Formula, Symmetry, lab value, Method, Remark, Result
β-tin-type InSb, "I-4m2, #119", InSb (F-43m): volume = 33.98 Å³/atom (diffraction), DFT (r2SCAN), -, volume 27.6 Å3/atom
SnO2, "P-3m1, #164", "SnO2 (tetragonal, P42/mnm): formation enthalpy = -581 kJ/mol (293 K)", PBE+D3, doubtful: it includes the strain energy of another functional's geometry, formation energy per atom -1.52 eV atom⁻¹
Y6ScAlN8, C2/m, -, DFT-LDA, -, "⟨dNN⟩ (Al site, 6-fold coordination) 2.235 angstrom"
ordered Hg0.5Zn0.5PtF6, "P-1, #2", -, DFT (PBEsol), -, shear modulus (VRH average) 22.01 GPa; Hill Young's modulus EH 58.10 GPa; isotropic Poisson ratio (VRH) 0.320; longitudinal wave velocity of the polycrystalline aggregate 3.412 km/s; transverse wave speed cT in a polycrystalline solid 1.757 km/s